Simulation summary

We ran DFT (r2SCAN) on Fe2P2O7 (ferrous pyrophosphate) (C2/m, #12) (remark: doubtful: the run may have ended in a false, metastable or unconverged electronic or spin state) and found that its formation enthalpy is -2.02 eV/atom.
We ran GFN1-xTB (tight binding) on ZrPt2SSe5 (P3m1) (+0.75% uniaxial strain along [0001]) (remark: doubtful: it relaxed to a cell whose proportions differ from the given one's by over 8%; without LO-TO splitting) and found that its highest phonon wavenumber at q = 0 (without LO–TO splitting) is 262 cm-1.
We ran rVV10 on IrSnSe4 (C2/m, #12) ((100) in-plane biaxial strain of +0.8%) (remark: without LO-TO splitting) and found that its highest phonon wavenumber at q = 0 (without LO–TO splitting) is 198 cm-1.
When RbPtO6I (P312, #149) (under biaxial strain of +1.6% in the (11-20) plane, other dimensions fixed) is calculated with N12-SX, the calculated lowest direct bandgap is 3.824 eV.
When In4AlSb2P3 (Cm, #8) is calculated with DFT (r2SCAN), the hole effective mass (harmonic mean over directions) is 0.146 m0, the maximum phonon frequency at Γ (simulation cell) is 405.9 cm-1 and the mixing energy relative to In4AlSb5 and In4AlP5 in the Imm2 structure is 35.47 meV/atom.
We ran r²SCAN+D3(BJ)-ATM+SOC on Ba2WO5 (Pnma, #62) and found that its atomic volume is 15.2 Å³/atom.
We ran DFT (r2SCAN) on SnSi6C (Pm) (-0.75% biaxial strain in the (100) plane) and found that its maximum distance from Sn to its first-shell neighbors is 2.599 Å and its out-of-plane strain ε_⊥ for the (100) orientation is 0.217 %.
We ran SevenNet-l3i5 (machine-learned potential) on HfMo2SiC4 (P3m1, #156) (remark: doubtful: it relaxed to a cell whose proportions differ from the given one's by over 8%) and found that its formation enthalpy is 0.15 eV/atom.
We ran DFT-LDA on ordered Ge0.125Si0.875 (Cm, #8) (constrained to the SnSi7 lattice) and found that its calculated lowest direct bandgap is 0.870 eV.
We ran DFT (PBEsol) on Cs2KRbSeS (I212121, #24) and found that its incompressibility is 16 GPa.
We ran hybrid DFT (HSE06) on AgSeO3 (P21/m, #11) ((001) in-plane biaxial strain of +1.5%) (remark: without LO-TO splitting) and found that its highest phonon wavenumber at q = 0 (without LO–TO splitting) is 879 cm-1.
When Ca4SrO5 (I4/m) is calculated with DFT (PBEsol), the formation enthalpy is -2.97 eV/atom.
We ran DD-r²SCANH on MgSc2SnO6 (R3, #146) (8 GPa) and found that its calculated band gap E_g is 7.09 eV.
When CsBe4P3 (P4/mmm) (+1% uniaxial strain along [100]) is calculated with DFT (PBEsol), the atomic volume is 16.7 Å³/atom.
When Pb7S2Se2Te3 (R-3m, #166) is calculated with PET-OMat-S (machine-learned potential), the Hill shear modulus is 21.16 GPa, the modulus of elasticity (Hill average) is 54.66 GPa, the c11 is 69.87 GPa, the c12 is 25.84 GPa, the c13 is 35.20 GPa and the c33 is 60.69 GPa.
When Hf4Mo (R-3m) is calculated with optB86b-vdW, the electronic DOS in a window of about ±0.2 eV centered on the Fermi energy is 0.876 states/eV per atom.
We ran r²SCAN+D3(BJ) on Pt3Te4Se2 (R3, #146) and found that its atomic volume is 23.4 Å³/atom.
When TaCoIrAl (Pmmm) is calculated with WC, the calculated band gap E_g is 0.00 eV.
We ran r²SCANh on LN-type zinc metatitanate and found that its atomic volume is 10.2 Å³/atom.
When ScNb2Al4 (I4/mmm) is calculated with SevenNet-0 (machine-learned potential), the formation enthalpy is -0.42 eV/atom.
We ran DFT-LDA on Pd5Sn7 (I4mm, #107) (remark: doubtful: it includes the strain energy of another functional's geometry) and found that its formation enthalpy is -0.44 eV/atom.
When SrMg2H6 (P4/mmm) is calculated with DFT (PBEsol), the static dielectric constant is 9.6.
When Li2RaGeSe4 (I-42m) (+1.6% biaxial strain in the (001) plane, other dimensions held) is calculated with r²SCAN+D3(BJ)-ATM, the calculated band gap E_g is 1.88 eV.
When C15 NbCr2 (Fd-3m, #227) (ε_[001] = -1.6%, uniaxial) is calculated with DFT (r2SCAN), the atomic volume is 13.7 Å³/atom. When unstrained NbCr2 (Fd-3m) is measured, the volume is 14.13 Å³/atom (diffraction).
When Ti3VC2Ge2 (P3m1, #156) is calculated with DFT (r2SCAN), the formation enthalpy is -0.83 eV/atom.
When SrTa2O6 (strontium metatantalate) (Pbam, #55) is calculated with MACE-MPA-0 (machine-learned potential), the atomic volume is 13.8 Å³/atom. Measurements on SrTa2O6 (Pnma) find a volume of 13.12 Å³/atom (diffraction).
We ran DFT (r2SCAN) on Ga2PSb (P3m1) and found that its atomic volume is 24.4 Å³/atom.
When Lu3ScS4F4 (I4mm, #107) is calculated with hybrid DFT (HSE06), the crystallographic density D_x is 7.122 g cm⁻³, the mean nearest-neighbor separation is 2.497 Å, the unit-cell parameter a is 5.178 Å, the c-axis length is 13.46 Å, the average distance from Sc to its 4 nearest neighbors is 2.407 Å and the average distance from Lu to its 4 nearest neighbors is 2.386 Å.
When ordered In0.5Al0.5N (P3m1, #156) (ε_[1-100] = +1.6%, uniaxial) is calculated with DFT (PBEsol), the calculated lowest direct bandgap is 0.892 eV. In the lab, In0.5Al0.5N (alloy, wurtzite, P63mc) shows an optical gap of 2.56 eV (film, sputtered on sapphire, degenerate n-type 10^20-10^21 cm-3, Burstein-Moss shifted).
We ran DFT (r2SCAN) on MgAsSe2Br (C2/m, #12) (remark: doubtful) and found that its hole effective mass (harmonic mean over directions) is 0.851 m0.
We ran DFT (r2SCAN) on wurtzite cadmium telluride (+1.5% shear, axes [11-20] and [1-100]) and found that its energy difference ΔE with respect to the unstrained lattice is 0.324 meV/atom and its shear stress σ_s is 0.196 GPa.
When B2NP (I-42d, #122) ((001) in-plane biaxial strain of -3.6%) is calculated with DFT (PBEsol), the energy difference ΔE with respect to the unstrained lattice is 40.36 meV/atom and the average in-plane stress (tensile positive) is -22.18 GPa.